DFT results

DFT (PBE) run on TiCuO2(11-20) surface in R-3m, 7.3 Å thick film finished: E_surf = 0.92 J m⁻²
PET-OMat-S+D3(BJ) (machine-learned potential) run on ordered WSe1.5Te0.5 in Pmc21 finished: shear modulus (VRH average) = 33.02 GPa, E_VRH = 81.71 GPa, Hill-averaged Poisson ratio = 0.237
DFT (PBEsol) run on ordered HgS0.5Se0.5 in P3m1 (remark: without LO-TO splitting) finished: ω_max(Γ) = 243 1/cm
DFT-LDA run on Hf2Pt2Se3S5, sheet finished: ionization energy = 5.87 eV
DFT (PBEsol) run on NbSSe, neutral S-on-Se antisite in a sheet, 36-atom cell (remark: doubtful) finished: vacuum work function = 5.72 eV
DFT (r2SCAN) run on AlInS3 in R3c finished: volume per atom = 19.6 Å³/atom
DFT-LDA run on BiGaZnNi(11-20) surface in P3m1, 4.1 Å thick film finished: vacuum work function = 4.51 eV
PBEsol+D3(BJ) run on Li2SrGeS4 in I-42m, Ga substituting for Ge, under +0.8% of biaxial strain in the (001) plane, 1 in 4 finished: calculated largest energy gap near the Fermi level = 2.138 eV, calculated HOMO-LUMO energy gap ΔE_HL = 0.000 eV [experiment: undoped Li2SrGeS4 (I-42m): band gap = 3.75 eV (powder, optical absorption edge)]
PET-OMAD-S (machine-learned potential) run on SnSi3 in Pmn21, (100) surface, 6.0 Å film, hydrogen-capped finished: surface energy referenced to the bulk and molecular H2 = 0.184 J m⁻²
DFT (r2SCAN) run on PbGe2C in P-6m2, (11-20) surface, 9.8 Å film finished: vacuum work function = 4.06 eV
DFT (PBE) run on GaCuSSe(010) surface in Cc, 7.7 Å thick film (remark: doubtful: it includes the strain energy of another functional's geometry) finished: E_surf = 0.33 J m⁻²
PET-OMat-S (machine-learned potential) run on Y2Pt2BiSb in R3m, (11-20) surface, 9.4 Å film finished: E_surf = 1.03 J m⁻²
DFT (r2SCAN) run on PtBaSb in P-6m2, In_Sb, 1/8 substitution finished: average DOS within approximately ±0.4 eV of the Fermi level = 0.561 states/eV per atom
PBE+D3(BJ) run on ordered Al0.25In0.5Ga0.25Se, two-dimensional crystal finished: calculated electronic band gap = 1.59 eV
DFT (PBE) run on NiCo2V3Si3 in P3m1 finished: average DOS within approximately ±0.4 eV of the Fermi level = 0.583 states/eV per atom, degree of spin polarisation around E_F = 11.45 %, maximum spin magnetic moment on a single atom = 0.339 Bohr magnetons
DFT-LDA run on NiCoSi4(100) surface in P4/nmm, 5.6 Å thick film finished: average DOS within approximately ±0.2 eV of the Fermi level = 0.472 states/eV per atom